First-principles data

HfGeO3 (R-3)
functional: strained cells' stresses (r2SCAN+rVV10)
longitudinal modulus, as AMSET was given it: 80 GPa

Co2MnGe (Fm-3m)
functional: OFR2
largest atomic moment: 2.97 μB
magnetisation: 1.29 T
size of the spin polarisation at Fermi level: 100 %
lead of parallel spins over the best other order: 168 meV per magnetic atom
experiment: ordered moment = 3.25 μB (for Mn, XMCD), saturation magnetisation = 1.259 T (L21)

Zn2CoSiO5 (C2/m)
functional: r2SCAN+U
volume: 12 Å³/atom

Li3FeF6 (R-3), (11-20) surface
functional: r²SCAN
surface energy: 0.4 J/m2

Ge2SiS6 (Ibam)
functional: r2SCANh
volume: 24 Å³/atom

Mg2GaSbN4 (Pmn21)
functional: r2SCAN+rVV10
volume: 13 Å³/atom

TiOSe (P213)
functional: r²SCAN
formation energy: -2.1 eV/atom

Tl2Cu2ZrTe4 (C222)
functional: r2SCAN+rVV10
formation energy: -0.5 eV/atom

K5Au4Cd4 (I4/m)
functional: r2SCAN, harmonic
top of the phonon spectrum by r2SCAN: 130 cm⁻¹
lowest phonon among the waves that double the cell (negative if imaginary) by r2SCAN: 17 cm⁻¹
ratio of the lowest phonon gap's upper edge to its lower (1 if there is no gap) by r2SCAN: 1
root-mean-square displacement of Au along one axis at 0 K by r2SCAN: 0.04562 Å
mean frequency of Au's vibrations by r2SCAN: 54 cm⁻¹
mean force constant of Au by r2SCAN: 43 N/m

Ag2CdZn3Ga2Se8 (P1)
functional: HSE
lattice thermal conductivity along a at 300 K by the Boltzmann equation in HSE06: 2.80 W/(m K)
lattice thermal conductivity along b at 300 K by the Boltzmann equation in HSE06: 2.50 W/(m K)
lattice thermal conductivity along c at 300 K by the Boltzmann equation in HSE06: 2.56 W/(m K)
free path beyond which half of the heat is carried at 300 K by the Boltzmann equation in HSE06: 137.4 nm
mean lattice thermal conductivity with one isotope of each element at 300 K by the Boltzmann equation in HSE06: 2.64 W/(m K)
share of the heat-carrying phonons' scattering that is by four-phonon collisions at 300 K by the Boltzmann equation in HSE06: 16.9 %

SrPdSnSb (Cmcm), (131) surface
functional: r2SCAN+rVV10
surface energy: 0.7 J/m2

Ag2HgGeTe2S2 (C2)
functional: HSE06+D3
calculated band gap: 0.9 eV

Mg4CdTe5 (P3m1), (11-20) surface
functional: r2SCAN+rVV10
surface energy: 0.4 J/m2

Hf3ZnN (Cmcm)
functional: r2SCAN, intrinsic part, bands filled at 300 K
spin Hall conductivity in r2SCAN with the spin along its own flow: 61 ħ/e S/cm
spin Hall conductivity in r2SCAN: -86 ħ/e S/cm

Li3SbO4 (P2/c)
functional: r²SCAN
shear modulus: 64 GPa
Young's modulus: 158 GPa

Cs4Rb2O (P21/m), (001) surface
functional: r²SCAN
work function: 1.6 eV

Na3Pd2O4 (Cmcm)
functional: Meep, on r2SCAN with the gap of HSE06
contrast of the mask's dense lines: 99.7 %
mask's difference in best focus between two pitches: 7.3 nm

Hf3NbC4 (R-3m)
functional: r²SCAN
bulk modulus: 262 GPa

Fe3Pt4Ga (P4/mmm)
functional: r²SCAN
volume: 14 Å³/atom

Y3Al (P63/mmc)
functional: r²SCAN
formation energy: -0.2 eV/atom

TaW2 (Fmmm)
functional: r²SCAN
formation energy: -0.1 eV/atom

MoFeSi (Pnma)
functional: r²SCAN
lowest plasma frequency of any direction: 1.28 eV
highest plasma frequency of any direction: 2.65 eV
plasma frequency along a: 1.28 eV
plasma frequency along b: 2.65 eV
plasma frequency along c: 1.89 eV
root-mean-square Fermi velocity: 1.98 10⁵ m/s

SmMnSbO (P4/nmm)
functional: Boltzmann equation in r2SCAN
remark: without scattering by spins
ratio of the best direction's lattice thermal conductivity to the worst's at 300 K by the Boltzmann equation in r2SCAN: 2.53
lattice thermal conductivity in its worst direction at 300 K by the Boltzmann equation in r2SCAN: 2.90 W/(m K)
mean lattice thermal conductivity in r2SCAN at 300 K: 5.85 W/(m K)

Tm3N2S (P-3m1)
functional: r²SCAN
density: 10.07 g/cm³
energy above competing phases: 0 meV/atom
states at Fermi level: 0.16 per eV per atom

ScIrGe (Pnma)
functional: r²SCAN
net magnetic moment: 0.0 μB/atom

In2F3 (C2/m)
functional: r²SCAN
bulk modulus: 37 GPa

SrIn5O8 (F-43m)
functional: r²SCAN
shear modulus: 35 GPa
Young's modulus: 96 GPa

Li2VF6 (P42/mnm)
functional: HSE
calculated band gap: 3.5 eV

CaMo2O4 (Fd-3m)
functional: Boltzmann equation in r2SCAN+U+rVV10
remark: without scattering by spins
lattice thermal conductivity in its worst direction at 300 K by the Boltzmann equation in r2SCAN+U: 11.57 W/(m K)
ratio of the best direction's lattice thermal conductivity to the worst's at 300 K by the Boltzmann equation in r2SCAN+U: 1.00
mean lattice thermal conductivity at 300 K by the Boltzmann equation in r2SCAN+U: 11.57 W/(m K)
mean lattice thermal conductivity in r2SCAN+U with dispersion forces at 300 K in grains of 20 nm: 4.38 W/(m K)

Sr3Ni2O6 (I4/mmm)
functional: r2SCAN, with independent particles
film's extinction coefficient k at 365 nm: 0.56
film's refractive index n at 365 nm: 1.75

TlCuHfS3 (Cmcm)
functional: r2SCAN+rVV10
net magnetic moment: 0.0 μB/atom

LiMnCl3 (C2/m)
functional: r2SCAN+U+rVV10
net magnetic moment: 0.0 μB/atom